[r²SCAN+D3(BJ)] SiCl3 in C2/m, +4.5% [010]/[100] shear strain: calculated lowest direct band-gap energy E_dir = 5.484 eV
[PW91] rhombohedral perovskite AlLaO3: calculated lowest direct band-gap energy E_dir = 4.108 eV [expt.: band gap = 5.6 eV (perovskite)]
[DFT-PBEsol] ordered CdSe0.5Te0.5 in P3m1, -0.8% (0001) biaxial strain: calculated lowest direct band-gap energy E_dir = 0.153 eV
[DFT-PBE] TiSn3S8 in R-3m, keeping the HfSn3S8 lattice: calculated lowest direct band-gap energy E_dir = 0.534 eV
[GW (G₀W₀@LDA)] NaCl-type SrS: calculated lowest direct band-gap energy E_dir = 4.739 eV [expt.: smallest direct gap = 4.83 eV (NaCl structure, 2 K, at X)]
[PBE0@PBE] ordered Sn0.125Ge0.875Se in Cm: calculated lowest direct band-gap energy E_dir = 2.070 eV
[PBE0@PBE] ordered ZnIn1.5Al0.5O4 in R-3m: calculated lowest direct band-gap energy E_dir = 4.024 eV
[DFT-PBE] Sr2CaZr2O7 in I4mm: calculated lowest direct band-gap energy E_dir = 3.411 eV
[HSE06@PBE] Ca2SrSnF8 in P4mm: calculated lowest direct band-gap energy E_dir = 4.962 eV
[DFT-PBE] LaLuAl2O6 in R32: calculated lowest direct band-gap energy E_dir = 4.961 eV
[PBE0] trigonal GeSb4Te7 (remark: doubtful: the step to a band edge, which was taken from another method's bands, may not hold here): calculated lowest direct band-gap energy E_dir = 0.824 eV
[HSE03] SrPbZr2O6 in I-42m, -3% biaxial strain in the (001) plane: calculated lowest direct band-gap energy E_dir = 4.295 eV
[hybrid DFT (HSE06)] double perovskite Cs2AgInBr6: calculated lowest direct band-gap energy E_dir = 1.371 eV [expt.: optical gap = 2.36 eV (powder, diffuse reflectance)]
[HSE06@PBE] ordered GaSe0.75S0.25 in P3m1: calculated lowest direct band-gap energy E_dir = 1.634 eV
[hybrid DFT (HSE06)] WMoTe4, sheet: calculated lowest direct band-gap energy E_dir = 1.631 eV
[DFT (r2SCAN)] KCaLuH6 in P-6m2: calculated lowest direct band-gap energy E_dir = 2.491 eV
[hybrid DFT (HSE06)] ordered In0.5Al1.5BN3 in P3m1: calculated lowest direct band-gap energy E_dir = 2.151 eV
[HSE06@PBE] Mg3Zn5S8 in Pm: calculated lowest direct band-gap energy E_dir = 3.544 eV
[BLYP+D3] ordered In0.375Al0.625P in Cm: calculated lowest direct band-gap energy E_dir = 1.778 eV
[HSE06@PBE] ordered In0.5Ga0.5N in R3m, uniaxial strain ∥ [0001]: +1%, transverse dimensions constant: calculated lowest direct band-gap energy E_dir = 1.110 eV [expt.: In0.5Ga0.5N (alloy, wurtzite, P63mc): band gap = 1.75 eV (film, 295 K, optical absorption)]
[DFT-PBEsol] Al3PAs2 in Imm2: calculated lowest direct band-gap energy E_dir = 1.460 eV
[GFN1-xTB (tight binding)] ordered Si0.5Ge0.5 in P3m1: calculated lowest direct band-gap energy E_dir = 0.405 eV
[PBE0@PBE] RbBe2BO3F2 in R32, -2.4% biaxial strain in the (0001) plane: calculated lowest direct band-gap energy E_dir = 8.522 eV [expt.: unstrained RbBe2BO3F2 (R32): optical gap = 8.18 eV (UV absorption edge)]
[DFT (r2SCAN)] rhodochrosite (MnCO3): calculated lowest direct band-gap energy E_dir = 3.491 eV
[GW (G₀W₀@PBE)] ordered Zn0.5Cd0.5SnO3 in R3: calculated lowest direct band-gap energy E_dir = 2.667 eV
[hybrid DFT (HSE06)] zinc-blende BeS in F-43m: calculated lowest direct band-gap energy E_dir = 6.841 eV
[hybrid DFT (HSE06)] GeSb2STe3, sheet: calculated lowest direct band-gap energy E_dir = 0.621 eV
[PBE0] ordered Si0.5Ge0.25Sn0.25 in Pmm2, -0.8% (001) biaxial strain (remark: doubtful: the step to a band edge, which was taken from another method's bands, may not hold here): calculated lowest direct band-gap energy E_dir = 1.553 eV
[HSE06@PBE] β′-MoO3 in P21/c: calculated lowest direct band-gap energy E_dir = 3.192 eV [expt.: MoO3 (orthorhombic alpha-MoO3, Pnma): smallest direct gap = 3.2 eV (nanostructure, diffuse reflectance spectroscopy)]
[PBE+D3(BJ)] NaMgAs in P4/nmm, +1.2% (001) biaxial strain: calculated lowest direct band-gap energy E_dir = 1.119 eV
[HSE06@PBE] CaBaHfZrO6 in Pm, +1% uniaxial strain along [100]: calculated lowest direct band-gap energy E_dir = 5.587 eV
[DFT-PBEsol] Mg2SiO4 in Fd-3m, +5.4% shear strain between [001] and [110]: calculated lowest direct band-gap energy E_dir = 4.506 eV [expt.: unstrained Mg2SiO4 (forsterite, Pnma): band gap = 8.4 eV (single crystal)]